First-principles data

Task: estimate the r2SCAN+rVV10 result for Ge1 N2 Na2 (Pbcn, No. 60) (non-spin-polarized).
Answer: formation energy from the elements -0.3 eV/atom

Q: What does DFT-r2SCAN give for C2 Li2 Mg1 O6 (P-1, No. 2)?
A: The formation energy from the elements is -2.1 eV/atom.

Task: estimate the DFT-r2SCAN result for ScNiP (P-6m2).
Answer: formation energy from the elements -1.3 eV/atom

Task: estimate the DFT-PBE result for Cs4Cl3 (P4/mmm).
Answer: formation energy from the elements -1.7 eV/atom

Task: estimate the DFT-r2SCAN result for Sc3NbH8 (Pm-3m).
Answer: formation energy from the elements -0.7 eV/atom

Q: What does r2SCAN+rVV10 give for B3 F1 O4 (Pc, No. 7)?
A: The formation energy from the elements is -2.6 eV/atom.

Task: estimate the DFT-PBE result for Sc2IrPd (Fm-3m).
Answer: formation energy from the elements -1.0 eV/atom

Task: estimate the r2SCAN+U result for the thallium nickel fluoride TlNiF5 (C2/c, No. 15).
Answer: formation energy from the elements -2.1 eV/atom

Q: What does DFT-r2SCAN give for Li3TlSnSe4 (P-43m)?
A: The formation energy from the elements is -0.9 eV/atom.

Task: estimate the r2SCAN+rVV10 result for orthorhombic calcium manganate.
Answer: formation energy from the elements -2.7 eV/atom
When it is measured, the formation enthalpy is -1238 kJ/mol (powder).

Q: What does DFT-r2SCAN give for the barium copper germanide BaCu2Ge2 (P4/nmm, No. 129)?
A: The formation energy from the elements is -0.3 eV/atom.

Task: estimate the r2SCAN+rVV10 result for MnOF2·2H2O (C2/m).
Answer: formation energy from the elements -1.6 eV/atom

Q: What does DFT-r2SCAN give for Ca5Pt2Bi intermetallic (I4/mcm, No. 140)?
A: The formation energy from the elements is -0.9 eV/atom.

Q: What does DFT-r2SCAN give for the copper vanadium sulfide CuVS3 (Pnma, No. 62)?
A: The formation energy from the elements is -0.7 eV/atom.

Task: estimate the r2SCAN+rVV10 result for Cl3 Mo1 Se1 (C2/c, No. 15).
Answer: formation energy from the elements -1.0 eV/atom

Q: What does DFT-r2SCAN give for ordered CoGa0.5Al0.5 (P4/mmm, No. 123)?
A: The formation energy from the elements is -0.4 eV/atom.